## BaSrAg2S2Se (Cm)
HSE06 hybrid DFT results
calculated band-gap energy: 1.9 eV

## Ba2BiNbO6 (C2/m), +0.8% uniaxial strain along [001]
revM06 results
calculated band-gap energy: 4.9 eV
observed: Ba2BiNbO6 (double perovskite, R-3): band gap 2.8 eV (film, 300 K, UV-vis-NIR absorption)

## Al3As2Bi (P3m1), on the lattice of Al3As2Sb
r2SCAN0 results
calculated band-gap energy: 1.6 eV

## ordered Cd0.625Hg0.375S (P3m1), -3% biaxial strain in the (0001) plane, other dimensions held
r2SCAN50 results
calculated band-gap energy: 3.8 eV

## NbTaAl (Imma), on the lattice of NbWAl
DFT (PBEsol) results
calculated band-gap energy: 0.0 eV

## MgCd2HgTe4 (P-42m)
HSE06 hybrid DFT results
calculated band-gap energy: 1.4 eV

## tetradymite-type Bi2Te2Se, +5.4% shear strain between [11-20] and [1-100]
evGW0@r2SCAN results
calculated band-gap energy: 0.6 eV
observed: Bi2Te2Se (R-3m): band gap 0.3 eV (n-type)

## CClN (Pmmn), at 3 GPa
HISS results
calculated band-gap energy: 7.4 eV

## zirconium silicon selenide (P4/nmm)
HSE06 hybrid DFT results
calculated band-gap energy: 0.0 eV

## Ba2Ca2As2O (I4/mmm)
HSE06 hybrid DFT results
calculated band-gap energy: 1.1 eV

## L12 Fe3Ga
HSE06 hybrid DFT results
calculated band-gap energy: 0.0 eV

## Au3Pd2In (P-6m2)
MS-PBEl results
calculated band-gap energy: 0.0 eV

## Hf2InN (R-3m)
rVV10 results
calculated band-gap energy: 0.0 eV

## TiNH (F-43m), +4.5% shear strain between [001] and [110]
HSE03 results
calculated band-gap energy: 1.1 eV

## Ag3P11 (Cm)
HSEsol results
calculated band-gap energy: 1.4 eV

## Sc2InYN4 (P2/m)
HSE06 hybrid DFT results
calculated band-gap energy: 1.9 eV